Computed values

With r2SCAN meta-GGA, we obtain for rhombohedral Mn₄FeTe₅(10-17) [R-3m, rhombohedral] a surface energy per unit area of 0.5 J/m2. Calculations on the (011) surface of Pt3Hf3Re8Se12S16 [P-1] with r2SCAN+rVV10 yield a surface energy per unit area of 1.0 J/m2. Calculations on trigonal Sr₂LaY₂Se₄I₂ [P3m1, trigonal] with r2SCAN+rVV10 yield a lowest plasma energy ħω_p over all polarisations of 0.17 eV, a ratio of the second-largest to the largest principal plasma energy of 1, a flat-surface absorptance averaged over the solar spectrum of 56 %, a visible light transmission (VLT) at 200 nm film thickness of 9 %, a LSPR quality factor −ε′/ε″ (λ = 555 nm) of 0.00 and a reflectance at 555 nm of 7 %. With r2SCAN0, we obtain for pyrite-type SiO2 [Pa-3] a mean atomic volume of 7 A^3/atom. In experiments on SiO2 (P3221), the volume is 13.03 Å³/atom (diffraction). With HSE06 hybrid DFT, we obtain for cubic YIrH₆ [F-43m, cubic] a theoretical energy band gap of 4.4 eV. With r2SCAN meta-GGA, we obtain for rhombohedral LiBiS₂ [R-3m, rhombohedral] a high-frequency dielectric constant of 8.66, a frequency of the lowest-lying optic mode at the zone centre of 56 1/cm, a highest Γ-point phonon frequency including LO–TO splitting of 332 1/cm and a mean polar phonon frequency of 57 1/cm. Calculations on triclinic In₂Te₄S [P-1, triclinic] (temperature: 300) with derived from AMSET without the carriers' screening of phonons (r2SCAN's bands fitted to HSE06's, with spin-orbit coupling), and from the phonons' Boltzmann equation (r2SCAN+rVV10) yield a maximum figure of merit zT under electron doping at room temperature based on the computed lattice thermal conductivity of 0.11. Calculations on monoclinic InTa₃O₈ [Cm, monoclinic] with HSE06 hybrid DFT yield a formation enthalpy of -2.6 eV atom⁻¹. Calculations on hexagonal LiBeP [P6₃mc, hexagonal] with HSE06+D3 yield a theoretical energy band gap of 2.1 eV. With Boltzmann equation in PET-MAD, on a structure that the potential relaxed and DFT didn't, we obtain for Ta3NbB4O16 [P-4m2] (temperature: 300, grain: 20) an orientationally averaged lattice thermal conductivity κ_lat with grain-boundary scattering (d = 20 nm, T = 300 K, ML potential, BTE) of 6.99 W/m-K. Calculations on LiCu3S8 [R-3] with r2SCAN meta-GGA yield a lowest plasma energy ħω_p over all polarisations of 3.44 eV, a ratio of the second-largest to the largest principal plasma energy of 1, a flat-surface absorptance averaged over the solar spectrum of 54 %, a visible light transmission (VLT) at 10 nm film thickness of 86 %, a LSPR quality factor −ε′/ε″ (λ = 633 nm) of 0.00 and a reflectance at 633 nm of 18 %. Calculations on hexagonal TaW₃C₄(30-31) [P-6m2, hexagonal] with r2SCAN meta-GGA yield a surface energy per unit area of 3.5 J/m2. With r2SCAN+rVV10, we obtain for rhombohedral MoAs₂Te₂ [R-3m, rhombohedral] a total magnetic moment per atom of 0.0 μB per atom. Calculations on cubic Nb₂Ru₆B [Fm-3m, cubic] (spin-orbit: if heavy) with linear response in r2SCAN yield an electron-phonon interaction constant λ of 0.43. Calculations on cubic Ag₉MgAl₇Se₁₆ [P-43n, cubic] with r2SCAN+rVV10 yield a total magnetic moment per atom of 0.0 μB per atom. Calculations on tetragonal Fe₂Pd [P4/mmm, tetragonal] with G0W0@PBEsol yield an electron lifetime at 2 eV (G0W0 on PBEsol) of 2.3 fs, an electron IMFP at 2 eV from PBEsol-based G0W0 of 0.9 nm, an electron IMFP at 5 eV from PBEsol-based G0W0 of 1.1 nm, a G0W0/PBEsol hot-hole lifetime at 2 eV of 3.4 fs, a hole IMFP at 2 eV from PBEsol-based G0W0 of 0.7 nm and a majority/minority spin ratio of the hot-electron mean free path at 2 eV from one-shot GW on top of PBEsol of 33.3. Calculations on tetragonal ordered PtHg₀.₂₅Zn₀.₇₅ [P4/mmm, tetragonal] with r2SCAN meta-GGA yield a mean atomic volume of 15 A^3/atom. Calculations on Ba3Nb6Si4O26 [P31m] with r2SCANh yield a theoretical energy band gap of 4.2 eV. With r2SCAN meta-GGA, we obtain for orthorhombic Ba₂Pd₂Au [Cmce, orthorhombic] a density ρ of 8.58 g/cm³, an E_hull (compound itself excluded from the hull) of 43 meV atom⁻¹, an atomisation energy per atom of 3.80 eV atom⁻¹ and a N(EF) of 0.65 per eV per atom. Calculations on Cs4Ba3Bi(CO3)4SeF3 [Pmm2] with HSE06 with spin-orbit coupling yield a spin splitting at the bottom of the conduction band with the HSE06 hybrid functional of 379 meV, a HSE06 k-linear spin-splitting coefficient at the CBM of 9.16 eV Å, a HSE06 Rashba fraction of the CBM spin texture of 60 %, a fraction of the CBM spin texture along a single axis (HSE06) of 99 %, an overall proportion of CBM spin polarization along one axis from HSE06 of 99 % and a ΔE_valley (VBM, HSE06) of 0.000 meV. With r2SCAN meta-GGA, we obtain for tetragonal Re₅Al₃(110) [P4/mmm, tetragonal] a workfunction of 4.6 eV. Calculations on rhombohedral Ni₃B₇O₁₃I [R3c, rhombohedral] (temperature: 300) with Boltzmann equation in r2SCAN+U yield a r2SCAN+U average phonon linewidth-to-frequency ratio at room temperature of 0.9 % and an off-diagonal share of the phonon thermal conductivity at room temperature in an r2SCAN+U BTE calculation of 9.27 %. Calculations on BiTaO4 [Pnna] with r2SCANh (remark: without LO-TO splitting) yield a maximum zone-center phonon frequency (no LO-TO splitting) of 918 1/cm. Calculations on orthorhombic Y₄In₂O₉ [Cmc2₁, orthorhombic] with HSE06 hybrid DFT yield a theoretical minimum vertical gap between the valence and conduction bands of 4.22 eV, a density ρ of 5.67 g/cm³ and an E_hull (compound itself excluded from the hull) of 33 meV atom⁻¹.